First-principles data

compound	symmetry	system	method	remark	result	experiment
HfZrCu2Ga2	P-6m2	+1% strain applied along the [0001] axis	DFT (r2SCAN)	-	avg. transverse strain εT -0.297 %	-
Ag2RuBr6	R-3	-	PBEsol+DMFT	-	calculated Eg 0.0 eV	-
Sc2LiCu2	I4/mmm	-	vdW-DF-cx	-	D(E) averaged from about 0.2 eV below to about 0.2 eV above EF 0.501 states/eV per atom	-
AgHoO2	R-3m	-	r²SCAN-L	not the ground state	cell volume per atom 14 Å3/atom	-
MnSe	P63/mmc	parallel (FM) spin order	HISS	-	maximum atom-resolved spin moment 4.462 Bohr magnetons	-
L12 FePt3	Pm-3m	+1.6% uniaxial strain along [111]	PBEsol+SOC	not the ground state	calculated Eg 0.0 eV	-
Co5Al4Ge	P4/mmm	-	hybrid DFT (HSE06)	doubtful	cell volume per atom 12 Å3/atom	-
ZnSnP14	Pnma	+3% strain applied along the [010] axis	hybrid DFT (HSE06)	-	calculated Eg 1.7 eV	unstrained ZnSnP14 (Pnma): band gap 1.6 eV
OsFeNi4	Pmmm	-	DFT (r2SCAN)	-	magnetization M 0.8 μB/atom	-
TaNb6	I4/mmm	-	DFT (LDA)	-	D(E) averaged from about 0.2 eV below to about 0.2 eV above EF 1.557 states/eV per atom	-
CrRuFeAl	F-43m	-	DFT (r2SCAN)	-	D(E) averaged from about 0.2 eV below to about 0.2 eV above EF 0.773 states/eV per atom; average electron speed at the Fermi level 2.051 10⁵ m/s; spin polarization ratio near the Fermi energy -40.50 %; maximum atom-resolved spin moment 2.350 Bohr magnetons	-
UCoP2	P4/nmm	+2% strain applied along the [001] axis	DFT (r2SCAN)	-	magnetization M 0.7 μB/atom	-
KAt	Fm-3m	-	hybrid DFT (HSE06)	-	calculated lowest direct bandgap 3.880 eV	-
Al6Te2Se3S	P3m1	+2% biaxial strain in the (0001) plane	DFT (LDA)	-	calculated Eg 1.0 eV	-
W2TiSi2C5	P3m1	-	DFT (r2SCAN)	-	calculated Eg 0.0 eV	-
Ti4AuAsO2	P-6m2	-	vdW-DF-cx	doubtful: it includes the strain energy of another functional's geometry	ΔHf -1.6 eV atom⁻¹	-
Hf2CoNiSi4	Pm	-	hybrid DFT (HSE06)	-	D(E) averaged from about 0.2 eV below to about 0.2 eV above EF 0.273 states/eV per atom	-
CeYNi2Bi2	P-4m2	-	PET-OMat-S (machine-learned potential)	-	lowest Γ-point phonon frequency excluding acoustic modes (imaginary reported as negative) 67.25 cm⁻¹	-
Ta2Nb5	I4/mmm	-1% isotropic strain within the (001) plane	DFT (r2SCAN)	-	strain along the (001) plane normal 1.114 %	-
NaSrLaBr6	P3	-	vdW-DF2	-	calculated lowest direct bandgap 2.946 eV	-
CuSn6Sb2	P-62m	at the lattice parameters of CuIn6Sb2	DFT (LDA)	doubtful	D(E) averaged from about 0.2 eV below to about 0.2 eV above EF 0.429 states/eV per atom	-
RhCuF6	C2/m	C2/m ordering, 100% unlike pairs	DFT (r2SCAN)	-	maximum atom-resolved spin moment 0.829 Bohr magnetons	-
SnPtS4	P-4m2	+1% strain applied along the [001] axis	MACE-MPA-0 (machine-learned potential)	-	E(ε) − E(0) 0.358 meV/atom; uniaxial stress (tension positive) 0.512 GPa	-
CuAg2VS3Se	Cm	-	hybrid DFT (HSE06)	-	calculated Eg 1.8 eV	-
Y3ScBi4O12	Pm	-	r²SCAN+D3(BJ)	-	cell volume per atom 15 Å3/atom	-
Ca2Au5Al2	P4/mmm	+0.5% isotropic strain within the (100) plane	DFT (r2SCAN)	-	unit-cell parameter c 8.669 angstrom; density 10.11 g/cc; nearest-neighbor distance averaged over all atoms 2.719 angstrom; shortest Au nearest-neighbour distance 2.521 angstrom; longest Au bond length in the first coordination shell 3.255 angstrom; strain along the (100) plane normal -0.555 %	-
Sb2O2Se	Immm	under 2 GPa	PET-OMAD-S (machine-learned potential)	-	cell volume per atom 20 Å3/atom	-
MgTaCo2	Fm-3m	-	DFT (LDA)	doubtful	cell volume per atom 13 Å3/atom	-
In2O	P-3m1	-	BLYP	doubtful: it relaxed to a cell whose proportions differ from the given one's by over 8%	ΔHf -0.8 eV atom⁻¹	-
BaSrHg2P2	P-3m1	-	MACE-MPA-0 (machine-learned potential)	-	cell volume per atom 28 Å3/atom	-
CaLa2SnO6	R-3	-	SCAN	-	cell volume per atom 14 Å3/atom	-
SrSnO3	Imma	uniaxially strained by +3.6% along [010], zero transverse strain	PBEsol+D3(BJ)	doubtful	hole conductivity effective mass (directional harmonic mean) 1.786 m_e	-